hexagonal Zr5SiSb3 in P63/mcm was studied in PBEsol + SOC, where its plasma energy equals 2.4 eV, its root mean square Fermi speed equals 0.32 ×10⁶ m/s, its states of both spins at Fermi level equals 0.42 per eV per atom, its electron phonon coupling lambda equals 0.28, its transport electron phonon coupling equals 0.28 and its phonon energy below which half of the transport coupling lies equals 18 meV.
eta-Mn3N2 in I4/mmm was studied in DFT (PBEsol), where its plasma energy (carriers by spin, each) equals 2.9 eV, its states at Fermi level (carriers by spin, each) equals 0.28 per eV per atom, its electron phonon coupling lambda (carriers by spin, each) equals 1.15 and its transport electron phonon coupling (carriers by spin, each) equals 1.18.
Within DFT (r2SCAN), TaFeP in Pnma is found to have a plasma energy of 1.9 eV, a root mean square Fermi speed of 0.27 ×10⁶ m/s, a states of both spins at Fermi level of 0.23 per eV per atom, an electron phonon coupling lambda of 0.15, a transport electron phonon coupling of 0.16 and a phonon energy below which half of the transport coupling lies of 27 meV.
Within DFT (PBEsol), Ni in Fm-3m is found to have a plasma energy (carriers by spin, majority) of 5.1 eV, a states at Fermi level (carriers by spin, majority) of 0.17 per eV per atom, an electron phonon coupling lambda (carriers by spin, majority) of 0.053, a transport electron phonon coupling (carriers by spin, majority) of 0.052, a plasma energy (carriers by spin, minority) of 5.2 eV and a states at Fermi level (carriers by spin, minority) of 1.44 per eV per atom.
orthorhombic copper disulfide in Pnnm was studied in DFT (r2SCAN), where its plasma energy equals 5.0 eV, its root mean square Fermi speed equals 0.61 ×10⁶ m/s, its states of both spins at Fermi level equals 0.42 per eV per atom, its electron phonon coupling lambda equals 0.42, its transport electron phonon coupling equals 0.47 and its phonon energy below which half of the transport coupling lies equals 17 meV. Experimentally, CuS2 (Pa-3) has an electron–phonon coupling constant of 0.47 (by McMillan's formula, from Tc and the Debye temperature).
tetragonal intermetallic Co4Pt3 in I4/mmm was studied in DFT (PBEsol), where its plasma energy (carriers by spin, majority) equals 5.2 eV, its states at Fermi level (carriers by spin, majority) equals 0.19 per eV per atom, its electron phonon coupling lambda (carriers by spin, majority) equals 0.14, its transport electron phonon coupling (carriers by spin, majority) equals 0.14, its plasma energy (carriers by spin, minority) equals 3.9 eV and its states at Fermi level (carriers by spin, minority) equals 0.78 per eV per atom.
Within PBEsol + SOC, tetragonal intermetallic ScAu4 in I4/m is found to have a plasma energy (a) of 4.4 eV and a plasma energy (c) of 4.5 eV.
Within DFT (r2SCAN), tetragonal intermetallic LaRhIn5 in P4/mmm is found to have a plasma energy (a) of 5.0 eV and a plasma energy (c) of 4.0 eV.
Within PBEsol + SOC, YPt5Al2 in I4/mmm is found to have a plasma energy of 3.8 eV, a root mean square Fermi speed of 0.65 ×10⁶ m/s, a states of both spins at Fermi level of 0.20 per eV per atom, an electron phonon coupling lambda of 0.16, a transport electron phonon coupling of 0.16 and a phonon energy below which half of the transport coupling lies of 12 meV.
orthorhombic intermetallic CaLaCu4 in Immm was studied in DFT (r2SCAN), where its plasma energy (a) equals 5.0 eV, its plasma energy (b) equals 4.6 eV and its plasma energy (c) equals 3.6 eV.
Within PBEsol + SOC, hexagonal scandium zirconium tin carbide ScZrSnC in P63mc is found to have a plasma energy of 3.6 eV, a root mean square Fermi speed of 0.59 ×10⁶ m/s, a states of both spins at Fermi level of 0.25 per eV per atom, an electron phonon coupling lambda of 0.18, a transport electron phonon coupling of 0.19 and a phonon energy below which half of the transport coupling lies of 26 meV.
Within DFT (r2SCAN), CrB-type strontium monosilicide is found to have a plasma energy of 2.3 eV, a root mean square Fermi speed of 0.45 ×10⁶ m/s, a coupling weighted logarithmic mean phonon energy of 20 meV, a coupling weighted root mean square phonon energy of 24 meV, a lambda times mean square phonon energy of 100 meV² and a phonon energy below which half of lambda lies of 23 meV.
Within DFT (r2SCAN), hexagonal zirconium molybdenum phosphide ZrMoP in P-62m is found to have a plasma energy of 2.4 eV, a root mean square Fermi speed of 0.31 ×10⁶ m/s, a states of both spins at Fermi level of 0.38 per eV per atom, an electron phonon coupling lambda of 0.28, a transport electron phonon coupling of 0.29 and a phonon energy below which half of the transport coupling lies of 24 meV.
hexagonal intermetallic YPt2Sn in P63/mmc was studied in PBEsol + SOC, where its plasma energy equals 4.4 eV, its root mean square Fermi speed equals 0.55 ×10⁶ m/s, its states of both spins at Fermi level equals 0.48 per eV per atom, its electron phonon coupling lambda equals 0.32, its transport electron phonon coupling equals 0.34 and its phonon energy below which half of the transport coupling lies equals 11 meV.
Within PBEsol + SOC, tetragonal HfGeSe in P4/nmm is found to have a plasma energy (a) of 2.9 eV and a plasma energy (c) of 1.2 eV.
Within DFT (r2SCAN), Hf2Zn in I4/mmm is found to have a plasma energy (a) of 4.8 eV and a plasma energy (c) of 3.3 eV.
Within DFT (r2SCAN), tetragonal terbium copper antimonide TbCuSb2 in P4/nmm is found to have a plasma energy (a) of 6.1 eV and a plasma energy (c) of 2.2 eV.
Within DFT (r2SCAN), orthorhombic intermetallic TbPdGa in Pnma is found to have a plasma energy of 3.8 eV, a root mean square Fermi speed of 0.45 ×10⁶ m/s, a coupling weighted logarithmic mean phonon energy of 9.0 meV, a coupling weighted root mean square phonon energy of 12 meV, a lambda times mean square phonon energy of 76 meV² and a phonon energy below which half of lambda lies of 9.4 meV.
orthorhombic intermetallic BaSrPd2In4 in Amm2 was studied in DFT (r2SCAN), where its plasma energy equals 3.9 eV, its root mean square Fermi speed equals 0.63 ×10⁶ m/s, its coupling weighted logarithmic mean phonon energy equals 8.7 meV, its coupling weighted root mean square phonon energy equals 10 meV, its lambda times mean square phonon energy equals 38 meV² and its phonon energy below which half of lambda lies equals 9.2 meV.
tetragonal lanthanum iridium germanide LaIrGe3 in I4mm was studied in DFT (r2SCAN), where its plasma energy equals 3.8 eV, its root mean square Fermi speed equals 0.63 ×10⁶ m/s, its states of both spins at Fermi level equals 0.28 per eV per atom, its electron phonon coupling lambda equals 0.33, its transport electron phonon coupling equals 0.32 and its phonon energy below which half of the transport coupling lies equals 14 meV.
Within PBEsol + SOC, hexagonal ZrTiSbP in P63mc is found to have a plasma energy (a) of 2.2 eV and a plasma energy (c) of 1.8 eV.
Within DFT (r2SCAN), tetragonal Ti2CN in P4/mmm is found to have a plasma energy (a) of 5.8 eV and a plasma energy (c) of 6.2 eV.
hexagonal intermetallic WRh3 in P63/mmc was studied in DFT (r2SCAN), where its plasma energy (a) equals 4.3 eV and its plasma energy (c) equals 4.9 eV.
Within DFT (r2SCAN), tetragonal praseodymium ruthenium germanide PrRuGe in P4/nmm is found to have a plasma energy of 3.3 eV, a root mean square Fermi speed of 0.35 ×10⁶ m/s, a states of both spins at Fermi level of 0.73 per eV per atom, an electron phonon coupling lambda of 0.50, a transport electron phonon coupling of 0.56 and a phonon energy below which half of the transport coupling lies of 12 meV.